Computed values

compound, symmetry, system, theory, remark, result, measured
InS, C2/m, -, rev-vdW-DF2, doubtful: it includes the strain energy of another functional's geometry, energy relative to the P63/mmc structure -7.03 meV/atom, -
Mg5S4Te, R3m, -, PET-OMAD-S+D3(BJ) (machine-learned potential), -, lowest optical phonon at the zone centre (negative if imaginary) 31.79 cm⁻¹, -
La2S2Se, "P-3m1, no. 164", -, PBE+D3(BJ), -, formation energy -1.68 eV per atom, -
rocksalt strontium sulphide, "Fm-3m, no. 225", -, GW (G₀W₀@PBE), -, calculated band gap 4.01 eV, band gap 4.1 eV
NaVO2, "C2/m, no. 12", (100) in-plane biaxial strain of +0.8%, DFT (PBEsol), -, lattice constant a 5.052 Å; lattice constant b 2.928 Å; lattice constant c 5.744 Å; density 4.353 g/cm³; mean distance to the nearest neighbour 2.093 Å; shortest distance from Na to its first shell of neighbours 2.329 Å, "NaVO2 (C2/m): a = 5.222, b = 2.975, c = 5.649 Å (powder, 20 K, diffraction, on the paper's own axes)"
TiReS2Te2, "P-6m2, no. 187", cell parameters taken from TaReS2Te2, PBE+D3(BJ), -, density of states within about 0.2 eV of the Fermi level 0.942 states/eV per atom, -
Sr2LaFe4O8, "Cmmm, no. 65", -, PBE+U, -, lattice constant a 4.064 Å; lattice constant b 27.36 Å; lattice constant c 3.879 Å, -
ordered In0.5Al0.5P, "P-4m2, no. 115", "ε_[001] = -2%, uniaxial", B3PW91, -, calculated band gap 2.86 eV, "In0.5Al0.5P (alloy, F-43m): smallest direct gap 2.69 eV (film, 5 K)"
WTi2VO8, "C222, no. 21", "ε_[010] = +3.6%, uniaxial", DFT (PBEsol), -, lattice constant a 5.424 Å; lattice constant b 9.451 Å; lattice constant c 5.424 Å; density 5.476 g/cm³; mean distance to the nearest neighbour 1.923 Å; shortest distance from V to its first shell of neighbours 1.968 Å, -
MoSeTe, -, "ultrathin sheet, both in-plane lattice constants changed by +1.2%", DFT (r2SCAN), doubtful, ionization potential 5.72 eV, -
tetragonal PTO, "P4mm, no. 99", (001) in-plane biaxial strain of -1.6%, DFT (PBE), doubtful: it relaxed to a cell whose proportions differ from the given one's by over 8%, "energy relative to the unstrained cell 3.820 meV/atom; mean in-plane stress, positive in tension -2.748 GPa", -
WReTe4, "P-6m2, no. 187", at 4.5 GPa, rev-vdW-DF2, -, lattice constant a 3.484 Å; lattice constant c 13.28 Å; density 10.47 g/cm³; mean distance to the nearest neighbour 2.702 Å; shortest distance from W to its first shell of neighbours 2.719 Å; longest distance from W to its first shell of neighbours 2.719 Å, -